[HSE06] Cd6Zn2SSe7 (P3m1), +4.5% biaxial strain in the (0001) plane: lattice parameter a = 4.429 angstrom, lattice parameter c = 26.89 angstrom, density ρ = 5.054 g/cm3, nearest-neighbor distance averaged over all atoms = 2.601 angstrom, shortest center-to-vertex distance in the Cd coordination polyhedron = 2.553 angstrom, longest Cd–neighbour distance in the first coordination sphere = 2.686 angstrom
[PBEsol] calcium magnesium oxide (Ca2MgO3) (#71): lattice parameter a = 3.231 angstrom, lattice constant b = 4.657 angstrom, lattice parameter c = 9.756 angstrom, density ρ = 3.449 g/cm3, nearest-neighbor distance averaged over all atoms = 2.240 angstrom
[r2SCAN] molybdenum iron silicide (MoFe3Si2) (#123), +1.6% [001] uniaxial strain: lattice parameter a = 2.702 angstrom, lattice parameter c = 9.104 angstrom, density ρ = 7.985 g/cm3, nearest-neighbor distance averaged over all atoms = 2.387 angstrom, shortest center-to-vertex distance in the Mo coordination polyhedron = 2.633 angstrom, longest Mo–neighbour distance in the first coordination sphere = 2.702 angstrom
[r2SCAN] Mo1 O8 Si1 Y2 (#82), +1.2% equibiaxial strain in (001): lattice parameter a = 5.092 angstrom, lattice parameter c = 10.90 angstrom, density ρ = 5.052 g/cm3, nearest-neighbor distance averaged over all atoms = 1.824 angstrom, shortest center-to-vertex distance in the Mo coordination polyhedron = 1.781 angstrom, longest Mo–neighbour distance in the first coordination sphere = 1.781 angstrom
[rVV10] Tl4SSe (C2/m): lattice parameter a = 13.72 angstrom, lattice constant b = 4.435 angstrom, lattice parameter c = 7.685 angstrom, density ρ = 7.960 g/cm3, nearest-neighbor distance averaged over all atoms = 2.994 angstrom, β (conventional cell) = 124.0 deg
[r2SCAN] Ag2 S3 Sc2 Se1 (#5), +2% equibiaxial strain in (001): lattice parameter a = 13.33 angstrom, lattice constant b = 5.979 angstrom, lattice parameter c = 5.647 angstrom, density ρ = 3.964 g/cm3, nearest-neighbor distance averaged over all atoms = 2.495 angstrom, shortest center-to-vertex distance in the Se coordination polyhedron = 2.573 angstrom
[r2SCAN] rhombohedral LaGaO3 (R-3c): lattice parameter a = 5.531 angstrom, lattice parameter c = 13.35 angstrom, density ρ = 7.229 g/cm3, nearest-neighbor distance averaged over all atoms = 2.066 angstrom, shortest center-to-vertex distance in the La coordination polyhedron = 2.428 angstrom, longest La–neighbour distance in the first coordination sphere = 2.428 angstrom; vs lab value: a = 5.543, c = 13.433 Å (diffraction); LaGaO3 (perovskite, Pnma): density 7.208 g/cm³ (from unit-cell volume)
[PBEsol] Bi1 O1 Se1 (#139): lattice parameter a = 3.976 angstrom, lattice parameter c = 15.38 angstrom, density ρ = 8.304 g/cm3, nearest-neighbor distance averaged over all atoms = 2.354 angstrom
[r2SCAN] sodium magnesium tin selenide (Na2MgSnSe4) (#82), under 1.5 GPa: lattice parameter a = 6.916 angstrom, lattice parameter c = 9.089 angstrom, density ρ = 3.857 g/cm3, nearest-neighbor distance averaged over all atoms = 2.615 angstrom, shortest center-to-vertex distance in the Sn coordination polyhedron = 2.523 angstrom, longest Sn–neighbour distance in the first coordination sphere = 2.523 angstrom
[r2SCAN] Al2 As1 Ga2 N3 (#35): lattice parameter a = 6.673 angstrom, lattice constant b = 6.785 angstrom, lattice parameter c = 4.731 angstrom, density ρ = 4.811 g/cm3, nearest-neighbor distance averaged over all atoms = 2.012 angstrom
[r2SCAN] strontium ruthenium zinc oxide (Sr2RuZnO6) (#87): lattice parameter a = 5.521 angstrom, lattice parameter c = 8.013 angstrom, density ρ = 5.951 g/cm3, nearest-neighbor distance averaged over all atoms = 2.062 angstrom
[r2SCAN] Mo2Cr3Fe (R-3m), at 4 GPa: lattice parameter a = 4.672 angstrom, lattice parameter c = 11.82 angstrom, density ρ = 8.999 g/cm3, nearest-neighbor distance averaged over all atoms = 2.481 angstrom, shortest center-to-vertex distance in the Cr coordination polyhedron = 2.336 angstrom, longest Cr–neighbour distance in the first coordination sphere = 2.388 angstrom
[r2SCAN] C3 Ge1 Si4 (#215), under 4 GPa: lattice parameter a = 4.624 angstrom, density ρ = 3.712 g/cm3, nearest-neighbor distance averaged over all atoms = 1.979 angstrom, shortest center-to-vertex distance in the C coordination polyhedron = 1.950 angstrom, longest C–neighbour distance in the first coordination sphere = 1.950 angstrom, relative volume variation = -2.295 %
[HSE06+D3] lanthanum platinum iodide (LaPtI) (#164), +2.25% equibiaxial strain in (0001): lattice parameter a = 4.495 angstrom, lattice parameter c = 11.42 angstrom, density ρ = 7.661 g/cm3, nearest-neighbor distance averaged over all atoms = 3.013 angstrom, shortest center-to-vertex distance in the Pt coordination polyhedron = 2.700 angstrom, longest Pt–neighbour distance in the first coordination sphere = 3.006 angstrom
[HSE06] Ti2SnO6 (P-31m): lattice parameter a = 4.996 angstrom, lattice parameter c = 4.440 angstrom, density ρ = 5.370 g/cm3, nearest-neighbor distance averaged over all atoms = 1.958 angstrom
[r2SCAN] intermetallic Lu3Ru2In (#123): lattice parameter a = 3.379 angstrom, lattice parameter c = 10.72 angstrom, density ρ = 11.42 g/cm3, nearest-neighbor distance averaged over all atoms = 2.911 angstrom, average distance from Lu to its 13 nearest neighbors = 3.123 angstrom
[r2SCAN] vanadium platinum germanide (VPtGe) (#11), +1.5% equibiaxial strain in (100): lattice parameter a = 3.939 angstrom, lattice constant b = 3.472 angstrom, lattice parameter c = 6.542 angstrom, density ρ = 12.03 g/cm3, nearest-neighbor distance averaged over all atoms = 2.575 angstrom, shortest center-to-vertex distance in the V coordination polyhedron = 2.618 angstrom
[r2SCAN] Ag1 As1 O4 Sr1 (#63): lattice parameter a = 6.100 angstrom, lattice constant b = 9.677 angstrom, lattice parameter c = 7.206 angstrom, density ρ = 5.222 g/cm3, nearest-neighbor distance averaged over all atoms = 1.893 angstrom, average distance from As to its 4 nearest neighbors = 1.695 angstrom
[r2SCAN] indium aluminum gallium sulfide (In2AlGaS4) (#8), -0.5% equibiaxial strain in (010): lattice parameter a = 10.93 angstrom, lattice constant b = 6.890 angstrom, lattice parameter c = 6.078 angstrom, density ρ = 3.962 g/cm3, nearest-neighbor distance averaged over all atoms = 2.394 angstrom, shortest center-to-vertex distance in the S coordination polyhedron = 2.221 angstrom
[r2SCAN] zirconium carbide (Zr2C) (#166): lattice parameter a = 3.339 angstrom, lattice parameter c = 16.16 angstrom, density ρ = 6.208 g/cm3, nearest-neighbor distance averaged over all atoms = 2.299 angstrom
[r2SCAN] manganese nitride (Mn2N) (#194), under 2 GPa: lattice parameter a = 2.600 angstrom, lattice parameter c = 8.748 angstrom, density ρ = 8.031 g/cm3, nearest-neighbor distance averaged over all atoms = 1.943 angstrom, shortest center-to-vertex distance in the N coordination polyhedron = 1.943 angstrom, longest N–neighbour distance in the first coordination sphere = 1.943 angstrom; vs lab value: Mn2N (phase not stated) at ambient pressure: density 6.572 g/cm³ (X-ray density); Mn2N (ζ, hP3, P63/mmc) at ambient pressure: a = 2.83 Å
[r²SCAN+D3(BJ)] S1 Sb4 Se4 Te1 (#10), -0.5% equibiaxial strain in (001): lattice parameter a = 6.936 angstrom, lattice constant b = 4.023 angstrom, lattice parameter c = 10.05 angstrom, density ρ = 5.840 g/cm3, nearest-neighbor distance averaged over all atoms = 2.808 angstrom, shortest center-to-vertex distance in the Te coordination polyhedron = 3.039 angstrom
[r2SCAN] intermetallic MgTi5 (#187), under 15 GPa: lattice parameter a = 2.833 angstrom, lattice parameter c = 13.74 angstrom, density ρ = 4.583 g/cm3, nearest-neighbor distance averaged over all atoms = 2.751 angstrom, shortest center-to-vertex distance in the Mg coordination polyhedron = 2.833 angstrom, longest Mg–neighbour distance in the first coordination sphere = 2.940 angstrom
[HSE06+D3] hafnium molybdenum oxide (HfMo2O8) (#164): lattice parameter a = 5.825 angstrom, density ρ = 4.610 g/cm3, nearest-neighbor distance averaged over all atoms = 1.769 angstrom, shortest center-to-vertex distance in the Mo coordination polyhedron = 1.687 angstrom, longest Mo–neighbour distance in the first coordination sphere = 1.776 angstrom